Simulation summary

orthorhombic SiS2 in Ibam
functional: PBE+D3(BJ)
cell volume per atom: 23.8 Å³ per atom
expt.: volume 24.65 Å³/atom (diffraction)